First-principles data

Compound  Space group  Case  lab value  Functional  Remark  Result
BiSnPt50  R-3  -  -  r2SCAN meta-GGA  -  V/N 15.5 Å^3/atom
PdO2  Pnnm  -  PdO2 (rutile, P42/mnm): density = 7.44 g/cm³ (powder, pycnometric)  r²SCAN+rVV10  -  density ρ 6.91 g/cc; formation energy with respect to competing phases 29 meV atom⁻¹; E_coh per atom 3.86 eV/atom
AlGaN2  Pmc2_1  -  -  HSE06 with spin-orbit coupling where it matters, over all directions  -  electron effective mass m* 0.27 m_e
Sc5AsS4  Immm  -  -  r²SCAN+rVV10  -  magnetic moment per atom 0.00 μ_B/atom
PdZn10O12  C2/m  (010) surface  -  r2SCAN meta-GGA  -  γ_surf 0.87 J/m²
Ca2YTh3Sb6  C2/m  -  -  r2SCAN meta-GGA  -  fully quasi-harmonic mean linear thermal expansivity at T = 300 K computed with r2SCAN 10.6 ppm/K; absolute ratio of negative- to positive-Grüneisen mode contributions to thermal expansion at 300 K, calculated with r²SCAN 0.00 %; r²SCAN coefficient of thermal expansion along the direction of lowest expansion at 300 K 9.1 ppm/K; maximum directional CTE α_max (r2SCAN, 300 K) 11.9 ppm/K
Mo4TiHf12Sc7N24  C2  (001) surface  -  r2SCAN meta-GGA  -  γ_surf 2.71 J/m²
GaThSe3  R-3  -  -  r²SCAN+D4  -  G 12 GPa; modulus of elasticity in tension 31 GPa
Al2Cd3Si3P8  Pc  (010) surface  -  r²SCAN+rVV10  -  IP 5.65 eV
ScBiO3  R-3  -  ScBiO3 (C2): volume = 13.73 Å³/atom (diffraction)  r2SCAN meta-GGA  -  V/N 16.2 Å^3/atom
Ag3Sr2Se4  P-3m1  -  -  r2SCAN meta-GGA  -  compression modulus 46 GPa
Pt4Cu5  I4/mmm  -  -  r2SCAN meta-GGA  -  E_form -0.14 eV/atom
Zn9In(CN2)10  P1  -  -  HSE06 hybrid DFT  -  calculated band-gap energy 3.19 eV
HgIn2GeN4  I-42m  -  -  r2SCAN meta-GGA  -  magnetic moment per atom 0.00 μ_B/atom
LiSr2S2O9H  P1  -  -  DFT (PBEsol)  -  V/N 12.7 Å^3/atom
VRhO4  Cc  -  -  r2SCAN meta-GGA  -  density ρ 5.84 g/cc; E_coh per atom 5.42 eV/atom
KW3Te3  R-3  -  -  r²SCAN+rVV10  -  V/N 26.6 Å^3/atom
Ga3ScO6  Pna2_1  -  -  PBE0  -  calculated Eg (direct) 5.83 eV; calculated band gap with SOC 5.80 eV; density ρ 5.35 g/cc
Hf2PdTe4  P3m1  -  -  r²SCAN+rVV10  -  V/N 28.4 Å^3/atom
Pd2Sc  P6_222  -  -  DFT (PBEsol)  -  compression modulus 148 GPa
Ba3Si2O5Br4  P42_12  -  -  r2SCAN meta-GGA  -  E_form -2.86 eV/atom
Zr2HfCTe  Cmcm  -  -  r2SCAN meta-GGA  -  V/N 18.7 Å^3/atom
Bi7Ru2La8  R-3m  -  -  r2SCAN meta-GGA  -  density ρ 7.90 g/cc; formation energy with respect to competing phases 230 meV atom⁻¹; E_coh per atom 4.41 eV/atom; electronic density of states at the Fermi level N(EF) 0.48 per eV per atom
ScBa26O26N  I4mm  -  -  r²SCAN0  -  E_form -2.69 eV/atom
OsRhSbTeS2  P2_1  (001) surface  -  r²SCAN+rVV10  -  γ_surf 1.18 J/m²
RuLiO3  R-3  -  -  r2SCAN meta-GGA  -  largest site-resolved magnetic moment 1.44 Bohr magnetons; saturation magnetization 0.00 T; energy by which FM order is favored over the best competing order -114 meV per magnetic atom
TiZrZn2N4  P1  -  -  HSEsol  -  calculated Eg (direct) 2.86 eV; calculated band gap with SOC 2.59 eV; density ρ 6.04 g/cc; formation energy with respect to competing phases 29 meV atom⁻¹
Sn2PtRu  P-3m1  (10-11) surface  -  r2SCAN meta-GGA  -  γ_surf 1.06 J/m²
ZrZnO3  R3c  -  -  HSE06 hybrid DFT  -  calculated Eg (direct) 5.53 eV
Ca4TeO7  P2_1  (001) surface  -  r2SCAN meta-GGA  on (001), next to Ca and O  r2SCAN dissociative adsorption energy of H2 (adjacent fragments) -0.70 eV
Zr9BiTe17  P3m1  (0001) surface, slab: large  -  r2SCAN meta-GGA  -  N2 adsorption energy using the regularized-restored SCAN (r²SCAN) functional -0.02 eV
Lu2O3  R-3c  (10-14) surface  -  r2SCAN meta-GGA  -  γ_surf 1.62 J/m²